{"formula": "Y8Sb3Te4S", "sg": "R-3m", "case": "W substituting for Sb, 1 in 6", "xc": "PET-OMat-S (machine-learned potential)", "substitution energy [eV]": 5.35}
{"formula": "RbH2OF", "sg": "No. 62", "case": "Br replacing F, site fraction 1/8", "xc": "GGA-PBEsol", "theoretical largest gap near EF [eV]": 4.935, "theoretical ε(lowest unoccupied) − ε(highest occupied) [eV]": 4.935}
{"formula": "Zr2V3Ir", "sg": "No. 166", "case": "Mn replacing vanadium, site fraction 1/12", "xc": "HSE", "remark": "doubtful: the average over energy may be far from the value at the Fermi level itself, and can even change the other way", "density of electronic states g(E) within roughly 0.4 eV on either side of the Fermi level [states/eV per atom]": 0.490}
{"formula": "Zr4NiP", "sg": "No. 124", "case": "Pt replacing Ni, with 12.5% platinum", "xc": "GGA-PBEsol", "density of electronic states g(E) within roughly 0.4 eV on either side of the Fermi level [states/eV per atom]": 0.909}
{"formula": "MgScPd4Ga2", "sg": "No. 123", "case": "Ag replacing Pd, site fraction 1/16", "xc": "r²SCAN", "density of electronic states g(E) within roughly 0.4 eV on either side of the Fermi level [states/eV per atom]": 0.426}
{"formula": "Y3In3TiS8", "sg": "No. 166", "case": "Se replacing S (5-fold site), site fraction 1/16", "xc": "r²SCAN", "substitution energy [eV]": 0.28}
{"formula": "Sc6InAl5", "sg": "No. 71", "case": "neutral Sc vacancy (next to 7 Al, 1 In and 6 Sc), 24-site supercell", "xc": "LDA", "density of electronic states g(E) within roughly 0.4 eV on either side of the Fermi level [states/eV per atom]": 0.666}
{"formula": "PdNi3(110) surface", "sg": "No. 123", "case": "5.5 Å thick film", "xc": "GGA-PBEsol", "surface energy σ [J/m^2]": 2.26}
{"formula": "Cd4FeOSe4", "sg": "I-4", "case": "(100) surface, 13.6 Å film", "xc": "r²SCAN", "spin polarization around the Fermi energy [%]": -94.41, "max. atomic spin moment ms [Bohr magnetons]": 3.419}
{"formula": "C49-titanium disilicide", "case": "neutral Si vacancy (8-fold site), 30-site supercell", "xc": "revTPSS", "density of electronic states g(E) within roughly 0.4 eV on either side of the Fermi level [states/eV per atom]": 0.329}
{"formula": "In4GaAs5", "sg": "R3m", "case": "(11-20) surface, 8.5 Å film", "xc": "PBEsol+D3(BJ)", "remark": "doubtful: it includes the strain energy of another functional's geometry", "surface energy σ [J/m^2]": 0.76}
{"formula": "CoWP2", "sg": "No. 194", "case": "Ni replacing Co, site fraction 1/8", "xc": "SCAN", "density of electronic states g(E) within roughly 0.4 eV on either side of the Fermi level [states/eV per atom]": 0.369}
{"formula": "Li2HgHF6", "sg": "No. 12", "xc": "r²SCAN", "density of electronic states g(E) within roughly 0.4 eV on either side of the Fermi level [states/eV per atom]": 0.227}
{"formula": "ordered In0.75Ga0.125Al0.125P", "sg": "No. 160", "case": "neutral In vacancy (site 5 of 6), 48-site supercell, all Δμ = 0 relative to the elemental phases", "xc": "GGA-PBEsol", "E_f [eV]": 3.99}
{"formula": "AuSn3Sb(010) surface", "sg": "No. 14", "case": "4.5 Å thick film", "xc": "PET-OMat-S (machine-learned potential)", "surface energy σ [J/m^2]": 0.27}
{"formula": "HfNi2B2", "sg": "No. 139", "xc": "r²SCAN", "density of electronic states g(E) within roughly 0.4 eV on either side of the Fermi level [states/eV per atom]": 0.511}
{"formula": "LaBrI2(001) surface", "sg": "No. 11", "case": "15.0 Å thick film", "xc": "HSEsol+SOC", "remark": "doubtful: it includes the strain energy of another functional's geometry", "surface energy σ [J/m^2]": 0.07}
{"formula": "TaWMo(110) surface", "sg": "No. 107", "case": "13.5 Å thick film", "xc": "GGA-PBEsol", "surface energy σ [J/m^2]": 3.23}
{"formula": "Co2FeAl", "sg": "Fm-3m", "case": "Ge substituting for Fe, 1 in 8", "xc": "r²SCAN", "density of electronic states g(E) within roughly 0.4 eV on either side of the Fermi level [states/eV per atom]": 0.372, "spin polarization around the Fermi energy [%]": 7.32, "total spin magnetic moment of the cell [Bohr magnetons]": 36.13, "max. atomic spin moment ms [Bohr magnetons]": 2.965}
{"formula": "Mg3Pb5S8", "sg": "No. 38", "case": "Be replacing Mg (site 1 of 2), site fraction 1/6", "xc": "r²SCAN", "substitution energy [eV]": 1.78}
{"formula": "tolovkite (IrSbS)", "xc": "PET-OMAD-S (machine-learned potential)", "volume per atom [Å3/atom]": 18.2, "expt.": "IrSbS (Pca21): volume 18.23 Å³/atom (diffraction)"}
{"formula": "ScRhCoIn", "sg": "No. 216", "case": "neutral Co vacancy, 32-site supercell", "xc": "HSE", "density of electronic states g(E) within roughly 0.4 eV on either side of the Fermi level [states/eV per atom]": 0.263}
{"formula": "ordered Hf0.6Ti0.4SSe", "sg": "No. 8", "case": "freestanding sheet, 1-layer", "xc": "r²SCAN+D3(BJ)", "nearest-neighbor distance averaged over all atoms [Å]": 2.513, "separation of the outermost nuclei along the surface normal [Å]": 3.271, "unit cell dimension a [Å]": 3.621, "unit cell dimension b [Å]": 31.23}
{"formula": "PtPd4Cu4", "sg": "No. 139", "case": "neutral Pt on the Cu site, 27-site supercell, all Δμ = 0 relative to the elemental phases", "xc": "SOGGA", "remark": "doubtful: it includes the strain energy of another functional's geometry", "E_f [eV]": -0.03}